We ran rev-vdW-DF2 on PbMgS2 (R3m) and found that its calculated electronic band gap is 1.2 eV.
We ran Stillinger-Weber (force field) on ordered Cd0.5Hg0.5Te (P3m1) (P3m1-type order, 50% pairs of dissimilar atoms) and found that its ΔE relative to the P3m1 ordered structure (38% unlike pairs) is 0.000 meV atom⁻¹.
When Pb2AsVO6 (P4/mmm) is calculated with HSE06, the net spin moment is 0.2 μB per atom.
When Li4PH (I4_1/a) is calculated with LDA, the electron effective mass m* is 0.33 mₑ.
When ordered AlP0.25As0.75 (Cm) is calculated with GFN1-xTB (tight binding), the volume per atom is 22 Å^3/atom.
When NbCrSi (P-62m) is calculated with PBEsol, the formation energy is -0.6 eV per atom.
We ran r2SCAN on Ruddlesden–Popper Li2La2Ti3O10 (under 16 GPa) and found that its calculated minimum direct band gap is 2.428 eV. When Li2La2Ti3O10 (I4/mmm) at ambient pressure is measured, the band gap is 3.64 eV (powder).
When wurtzite ZnSe (P6_3mc) (biaxial ε_∥ = +2%, (0001) plane) is calculated with HSE06@PBE, the calculated electronic band gap is 2.3 eV. As measured, unstrained ZnSe (wurtzite, P63mc) has a band gap of 2.8 eV (0 K, direct).
We ran LDA on RuPd (R-3m) (remark: doubtful: it includes the strain energy of another functional's geometry) and found that its ΔE relative to P4/mmm is -47.00 meV atom⁻¹.
When Ca2TiZrO6 (P4/mmm) is calculated with r2SCAN+rVV10 (remark: doubtful), the m_h* (harmonic average over directions) is 1.327 mₑ.
When ScGaO3 (R32) is calculated with SevenNet-l3i5 (machine-learned potential), the G_VRH is 74.54 GPa, the Hill Young's modulus E_H is 196.7 GPa, the elastic stiffness c11 is 310.8 GPa, the elastic stiffness c12 is 148.5 GPa, the elastic stiffness c13 is 116.4 GPa and the elastic stiffness c33 is 261.3 GPa.
When a freestanding sheet of SnGeBi4Te8 (in-plane strain: +2.4%, biaxial) is calculated with PBE (remark: doubtful), the m_h* (harmonic average over directions) is 0.756 mₑ.
We ran PBEsol on BaPb (Cmcm) (under biaxial strain of +1.6% in the (001) plane, other dimensions fixed) and found that its mean density of states in a window of roughly ±0.2 eV centred on E_F is 0.450 states/eV per atom, its total energy per atom referenced to zero strain is 4.137 meV atom⁻¹ and its average in-plane normal stress (+ tensile, − compressive) is 0.990 GPa.
When LiAgGeS3 (P2_1) (biaxial ε_∥ = +2%, (001) plane) is calculated with PBE, the volume per atom is 22 Å^3/atom.
We ran LDA on Bi2Te3 (R-3m) (biaxial ε_∥ = -1.5%, (0001) plane) and found that its total energy per atom referenced to zero strain is 3.305 meV atom⁻¹ and its average in-plane normal stress (+ tensile, − compressive) is -1.093 GPa.
We ran PBEsol on ordered Sn0.2Si0.3Ge0.5 (I-4m2) (biaxial ε_∥ = +2.4%, (001) plane) (remark: doubtful) and found that its total energy per atom referenced to zero strain is 9.371 meV atom⁻¹.
When AlSb (F-43m) is calculated with PBEsol (remark: doubtful), the volume per atom is 29 Å^3/atom. Measurements on it find a volume of 28.86 Å³/atom (diffraction).
When B2 TiOs (Pm-3m) is calculated with LDA, the elastic stiffness c44 is 128.1 GPa, the polycrystalline Poisson's ratio ν (Hill average) is 0.280, the longitudinal wave velocity of the polycrystalline aggregate is 5.807 km/s, the aggregate shear-wave velocity V_S is 3.210 km/s and the Debye characteristic temperature from elastic data is 441.7 K.
When HfVN2 (P4/mmm) (no spin) is calculated with PBEsol, the mean density of states in a window of roughly ±0.4 eV centred on E_F is 0.748 states/eV per atom and the energy relative to the ferromagnetically initialized configuration is 12.51 meV per V atom.
We ran optB88-vdW on W2Mo2S3Se5 (Pm) and found that its calculated minimum direct band gap is 1.154 eV.
When Sr2IrVO6 (I4/m) is calculated with LDA (remark: doubtful: it includes the strain energy of another functional's geometry), the formation energy is -2.6 eV per atom.
We ran vdW-DF-cx on SnSSe (P-3m1) (-2.4% biaxial strain in the (0001) plane) and found that its volume per atom is 24 Å^3/atom.
When Ru2CO (P-6m2) is calculated with LDA, the mean density of states in a window of roughly ±0.2 eV centred on E_F is 0.898 states/eV per atom.
We ran PBE on TaNbO5 (Pm) and found that its formation energy is -2.8 eV per atom.